PET-OMat-S (machine-learned potential) predicts that Hf3CN2 (#11) has a formation energy from the elements of -1.59 eV per atom.

Measurements on undoped WO3 (monoclinic, P21/c) find a band gap of 2.79 eV (powder, sheet-like crystals with predominant {002} facets). HSE06@PBE predicts that Mo substituting for W in WO3 (P4/nmm) (under -1% of biaxial strain in the (001) plane, 1 in 8) has a computed max. energy gap near E_F of 2.099 eV and a computed E_gap (HOMO-LUMO) of 2.099 eV.

Stillinger-Weber (force field) gives Hg4Cd4Se4Te3S (#44) a bulk modulus B_0 of 49 GPa.

MEAM (force field) gives MnCoNi2 (Pmmm) (remark: without LO-TO splitting) a highest Γ-point phonon frequency of 292 cm-1.

r2SCAN predicts that tungsten dinitride (11-20) (#187) (film thickness 4.3 Å) has a vacuum work function of 3.72 eV.

PBEsol gives BeAlGaO4 (#11) a hole conductivity effective mass (directional harmonic mean) of 2.574 m0.

HSE03 gives the (110) surface of Pb2SSe (P4/mmm) (11.9 Å film) an electron affinity (EA) of 3.17 eV.

PBEsol gives F at the O position (3-fold site) in BaCaTi2O6 (#38) (substitution level 1/18) an a-axis length of 7.836 Å, a b of 5.537 Å, a lattice parameter c of 5.539 Å, an average of the 2 shortest interatomic distances from the doping site of 1.997 Å and a per-atom volume change ΔV/V_0 of -0.752 %.

PBE gives PtSn4 (#68) a density of electronic states g(E) within roughly 0.2 eV on either side of the Fermi level of 0.360 states/eV per atom.

MACE-MPA-0 (machine-learned potential) gives MnFeTe2 (11-20) (#164) (film thickness 8.3 Å) an E_surf of 0.39 J m⁻².

r2SCAN predicts that the (110) surface of LiCrRu2 (Fm-3m) (4.1 Å film) (remark: doubtful) has a density of electronic states g(E) within roughly 0.2 eV on either side of the Fermi level of 1.148 states/eV per atom.

PBE predicts that a neutral vacant Pd site in iron palladium (#166) (iron-rich, 32 atoms/cell) has a defect formation enthalpy ΔH_f of 1.80 eV.

r2SCAN predicts that cubic argentous oxide (111) (#224) (film thickness 10.9 Å) has an E_surf of 0.65 J m⁻².

As measured, LuVO4 (I41/amd) has a volume of 12.80 Å³/atom (298 K, diffraction). PET-OMat-S (machine-learned potential) gives scheelite-type LuVO4 (I41/a) a mean atomic volume of 11.6 Å³ per atom.

In the lab, CuInS2 (I-42d) shows a formation enthalpy of -221.7 kJ/mol. PBEsol predicts that chalcopyrite CuInS2 (I-42d) (remark: doubtful: it includes the strain energy of another functional's geometry) has a formation energy from the elements of -0.51 eV per atom.

PBE+D3(BJ) predicts that a two-dimensional structure of SbVSe4 (#10) (2-layer-thick film) has a thickness d from the bottommost to the topmost atom of 8.819 Å and an average layer-to-layer distance of 5.688 Å.

PBE gives substitutional Al (site 2 of 4) in elemental silicon clathrate VIII (substitution level 1/46) a ΔE_sub of 1.40 eV.

r2SCAN+rVV10 gives a two-dimensional structure of tin(II) oxide (#31) (layer number N = 1) a cleaving energy of 0.36 J m⁻².

PBE predicts that TaMoCN (11-20) (#156) (film thickness 8.8 Å) has a vacuum work function of 3.93 eV.

HSE06@PBE gives indium monoiodide (010) (#63) (film thickness 18.6 Å) an ionization energy of 4.97 eV.

PET-OMat-S+D3(BJ) (machine-learned potential) predicts that neutral interstitial Ga in InGa2AlO6 (#146) (relative to the pure elements, supercell of 40 atoms) has a defect formation enthalpy ΔH_f of 5.91 eV.

HSE06@PBE predicts that hafnium zirconate (001) (#113) (film thickness 12.9 Å) has an electron affinity (EA) of 1.41 eV.

In experiments on FeVO4 (P-1), the formation enthalpy is -277.72 kcal/mol (298 K). SCAN gives FeVO4 (Cmcm) (remark: not the ground state; doubtful: it includes the strain energy of another functional's geometry) a formation energy from the elements of -2.17 eV per atom.

TPSS gives a neutral Al-on-Ir antisite in Ir3Al (Pm-3m) (32-atom cell, Ir-rich) (remark: doubtful: it includes the strain energy of another functional's geometry) a defect formation enthalpy ΔH_f of 0.37 eV.

PBEsol gives TiTaO4 (110) (#109) (film thickness 9.5 Å) an ionization energy of 4.64 eV.

PBE+D3 predicts that a two-dimensional structure of Bi2InSbTe6 (#6) (layer number N = 1) (remark: doubtful) has an electron affinity (EA) of 4.79 eV.

r2SCAN predicts that a neutral Pb-on-S antisite defect (site 1 of 3) in Pb3Sn2S5 (#12) (relative to the pure elements, supercell of 30 atoms) (remark: doubtful) has a defect formation enthalpy ΔH_f of 2.31 eV.

r2SCAN predicts that a neutral Ga-on-Al antisite (site 2 of 3) in GaAl5As6 (C2/m) (36-atom cell) has a density of electronic states g(E) within roughly 0.4 eV on either side of the Fermi level of 0.241 states/eV per atom.

AM05 predicts that Ti2Pt2GeSi (11-20) (#160) (film thickness 4.2 Å) has a vacuum work function of 3.87 eV.

PBEsol predicts that Ta2W2Mo (010) (#42) (film thickness 9.1 Å) (remark: doubtful) has a density of electronic states g(E) within roughly 0.2 eV on either side of the Fermi level of 0.714 states/eV per atom.

PBE0 predicts that SnSi2 (101) (#141) (12.0-Å-thick slab passivated with hydrogen) has an ionization energy of 5.02 eV.

r2SCAN predicts that the (11-20) surface of Ti (P6/mmm) (9.1 Å film) has a density of electronic states g(E) within roughly 0.2 eV on either side of the Fermi level of 1.468 states/eV per atom.